Calculated properties

Q: What does r2SCAN give for rock-salt GeSe?
A: The average volume per atom is 22 Å^3/atom.
Experiment gives GeSe (Pnma) a volume of 22.91 Å³/atom (diffraction).

Q: What does PBEsol give for Hf<sub>2</sub>Si (space group I4/mcm)?
A: The average volume per atom is 18 Å^3/atom.

Task: estimate the r2SCAN+rVV10 result for CuSn (space group P6/mmm) (ε<sub>biax</sub> = +1.2% in the (0001) plane).
Answer: average volume per atom 19 Å^3/atom
As measured, unstrained CuSn (P63/mmc) has a volume of 19.33 Å³/atom (diffraction).

Q: What does PET-OMat-S (machine-learned potential) give for Th2S3-type Ti<sub>2</sub>O<sub>3</sub>?
A: The average volume per atom is 9 Å^3/atom.
Measurements on Ti2O3 (R-3c) find a volume of 10.53 Å³/atom (diffraction).

Q: What does r2SCAN give for AlNbO<sub>4</sub> (space group P-4m2)?
A: The average volume per atom is 10 Å^3/atom.

Task: estimate the PBE result for GePbCSn (space group P3m1).
Answer: average volume per atom 23 Å^3/atom

Q: What does CHGNet 0.3.0 (machine-learned potential) give for Nb<sub>2</sub>Se<sub>5</sub> (space group I4/mmm) (at a pressure of 2 GPa)?
A: The average volume per atom is 40 Å^3/atom.

Task: estimate the EAM (force field) result for TaWMo (space group Fmm2) (ε<sub>biax</sub> = +1.6% in the (001) plane).
Answer: average volume per atom 17 Å^3/atom